Computed values

* LiRhAlSi [F-43m]: r2SCAN magnetic moment 0.00 μB per atom
* silver zinc phosphate (AgZnPO4) [I-4, #82]: PBEsol (remark: without LO-TO splitting) top zone-centre optical mode 975 cm-1
* KCuCdS2 [I-4m2]: r2SCAN volume per atom 22.3 Å3/atom
* LiCl3·2H2O [P2/m]: r²SCAN+rVV10 magnetic moment 0.00 μB per atom
* LuRh2In [Fm-3m, #225]: r2SCAN minimum over directions of the r2SCAN phonon-limited resistivity ρ at 300 K 10.66 uOhm cm, r2SCAN electrical resistivity anisotropy ratio (max/min) 1, phonon-limited resistivity at 77 K from the Ziman formula (r2SCAN) 1.84 uOhm cm, phonon-limited (1/ρ)(dρ/dT) at T = 300 K from r2SCAN 0.354 % per K, Drude mean free time of electrons at 300 K from the r2SCAN functional 44.0 fs, ħω_p (r²SCAN) 3.23 eV
* NaPb2SbTe4 [C2/m, #12]: r2SCAN mass per unit volume 6.63 g cm⁻³, energy above the convex hull of competing phases 3 meV/atom, crystal binding energy relative to isolated atoms 2.81 eV per atom
* layered lithium cobalt oxide [R-3m, #166]: r2SCAN volume per atom 7.9 Å3/atom [experiment: volume = 8.06 Å³/atom (diffraction)]
* NaPd2H2 [I4/mmm]: r2SCAN formation energy from the elements -0.16 eV per atom
* Sr2PdO3 [Immm, #71]: r²SCAN, averaged at 300 K avg. mh* 1.76 m0
* MgTaON [P63mc, #186]: r2SCAN magnetic moment 0.00 μB per atom
* LiSr2ReN4 [P21/m, #11]: r²SCAN+rVV10 formation energy from the elements -1.07 eV per atom
* Li4Al3Ge3O12I sodalite: r2SCAN electronic part of the relative permittivity (εel) 2.66, frequency of the lowest Γ-point optical mode 54 cm-1, highest Γ-point phonon frequency including LO–TO splitting 919 cm-1, mean infrared-active phonon frequency 176 cm-1
* ammoniated mercury (Hg(NH2)Cl) [Pmma, #51]: r²SCAN+rVV10 volume per atom 14.9 Å3/atom
* Zr3Pb [Cmcm, #63]: r2SCAN formation energy from the elements -0.23 eV per atom
* NaNO3 [P-62c]: r²SCAN, of the electrons alone index of refraction (n) 1.433, optical birefringence 0.177 [experiment: NaNO3 (nitratine, R-3c): refractive index = 1.5 (at 589 nm, mean refractive index); NaNO3 (nitratite, R-3c): size of the birefringence = 0.251 (at 589 nm, uniaxial negative)]
* BaSn2V2O8 [R-3m, #166]: r2SCAN formation energy from the elements -2.39 eV per atom